r²SCAN predicts that NiSc3Si6 [Immm, No. 71] (without spin polarization) has a volume of 16.2 Å³/atom.
PBE gives CdRbSmTe3 [Cmcm, No. 63] (remark: 4f moments left out) a net moment of 0.00 μB/atom.
r²SCAN predicts that F6LaY [Pmn21, No. 31] has a shear modulus of 44 GPa and a Young's modulus of 116 GPa.
r2SCAN+D4 predicts that H4O3P2 [C2, No. 5] has a net moment of 0.00 μB/atom.
When Bi2MoO6 (Pca21) is measured, the volume is 13.59 Å³/atom (diffraction). r²SCAN gives Bi2MoO6 [I-42m, No. 121] a volume of 15.7 Å³/atom.
r2SCAN+rVV10 gives P4Se2S2 [Cmc21] a volume of 27.1 Å³/atom.
r²SCAN gives Al3OsReSi [P4/mmm, No. 123] an energy of formation of -0.55 eV/atom.
Experiment gives BaSeO3 (P21/m) a formation enthalpy of -1041 kJ/mol. PBE gives BaSeO3 (barium selenite) [P21/m, No. 11] an energy of formation of -1.91 eV/atom.
r²SCAN predicts that Au2CdBi [P-6m2] has a bulk modulus of 86 GPa.
r2SCAN+rVV10 gives CaGePt2 [P63/mmc, No. 194] a calculated band gap of 0.00 eV.
r2SCAN+U+rVV10 fit to orders, mean field predicts that CdCl2-type nickel(II) chloride has a mean-field Néel temperature by the fit to orders of 73 K.
r²SCAN gives Pd2Yb [Fd-3m, No. 227] a density of 11.55 g/cm³, a cohesive energy of 4.20 eV/atom and a states at Fermi level of 1.54 per eV per atom.
r²SCAN predicts that AsAuN3Ta5 [P3m1, No. 156] (without spin polarization) has a volume of 13.3 Å³/atom.
r2SCAN+rVV10 predicts that C28Cl6P10S [P3, No. 143] has a net moment of 0.00 μB/atom.
r²SCAN gives CsBeAlF6 [P21/m] a net moment of 0.00 μB/atom.
Experimentally, As2Se2.5Te0.5 (alloy, amorphous) has an optical gap of 1.13 eV (298 K, photon energy where absorption coefficient is about 8 cm-1, optical transmission). r²SCAN gives As4Se5Te [P1, No. 1] a calculated least direct gap of 1.70 eV and a calculated band gap with spin-orbit coupling of 1.48 eV.
r²SCAN predicts that GaPtY [P-62m, No. 189] has an energy of formation of -1.17 eV/atom.
r²SCAN predicts that WOsB [C2/m] has a bulk modulus of 357 GPa.
HSE06 predicts that As2SSn [Pmn21, No. 31] has a calculated band gap of 0.11 eV.
HSE06 gives CrLaOSe [P4/nmm, No. 129] a calculated band gap of 1.60 eV.
PBE predicts that As2Cr5Mn [P-4m2, No. 115] (without spin polarization) has a density of 8.12 g/cm³, a cohesive energy of 3.84 eV/atom and a states at Fermi level of 0.98 per eV per atom.
r2SCAN+rVV10 predicts that O3RbSb [Pn-3, No. 201] has a net moment of 0.00 μB/atom.
Experiment gives CsAu3S2 (P-3m1) a volume of 28.11 Å³/atom (diffraction). HSEsol gives CsAu3S2 [C2] a volume of 35.7 Å³/atom.
r²SCAN predicts that Al5C3N [R-3m] has a net moment of 0.00 μB/atom.